Simulation summary

r²SCAN predicts that Hf7As4 (C2/m, #12) has an atomic volume of 19 Å³/atom.

GGA-PBEsol gives SrCuBi (P63/mmc, #194) an atomic volume of 27 Å³/atom.

r²SCAN predicts that a (301)-oriented surface of Zr2Te (Pnma, #62) has a γ_surf of 1.2 J m-2.

r2SCAN+rVV10 gives a neutral Ge vacancy defect in ZrGeTe3 (Pnma, #62) (μ_Ge at the Ge-rich limit) a formation energy E_f of 0.9 eV.

the study of a defect (r2SCAN, against HSE06's band edges) predicts that a Ni substitutional in diamond cubic silicon (Fd-3m, #227) has a defect formation enthalpy at mid-gap E_F under the growth conditions most favourable to the defect of 2.65 eV.

r²SCAN gives a (100)-oriented surface of ordered CaZr0.125Ti0.875O3 (I4/m, #87) a γ_surf of 1.3 J m-2.

r2SCAN+rVV10 predicts that Ga2SnTe4 (I-4, #82) has a magnetic moment of 0.0 μB/atom.

TASK predicts that Ba2CaSeO6 (Fm-3m) has a calculated difference between the minimum direct gap and the fundamental gap with the TASK functional of 0.00 eV.

r²SCAN gives a (211)-oriented surface of ordered Ba0.5Ca0.5Ga2O4 (Imm2, #44) a γ_surf of 1.3 J m-2.

In the lab, ScPO4 (I41/amd) shows a volume of 10.50 Å³/atom (diffraction). r²SCAN gives zircon-type ScPO4 (I41/amd) an atomic volume of 10 Å³/atom.

GGA-PBEsol predicts that Ti2In2N (R-3m, #166) has a rigidity modulus of 56 GPa and an E-modulus of 145 GPa.

r²SCAN gives a (001)-oriented surface of Pt5ZnP (P4/mmm, #123) a γ_surf of 1.4 J m-2.

DD-r2SCANH with spin-orbit coupling gives Cu2InAlTe4 (I-4) a difference between the lowest direct and fundamental band gaps (E_dir − E_g) in DD-r2SCANH of 0.00 eV.

r²SCAN gives Pb8ScIn15O40 (Cm, #8) a volumetric mass density of 7.07 g/cm³, a formation energy with respect to competing phases of 44 meV atom⁻¹ and a cohesive energy of the solid of 4.28 eV per atom.

GGA-PBEsol predicts that a (130)-oriented surface of YSn2 (Cmcm, #63) has a γ_surf of 1.0 J m-2.

an optimally tuned hybrid (PBE-based) predicts that Rb3AlO3 (C2/m, #12) has a tuned amount of Fock exchange in the short range of 30.4 % and a ⟨r²⟩ − ⟨r⟩² of the Wannier function used for tuning of 1.33 Å².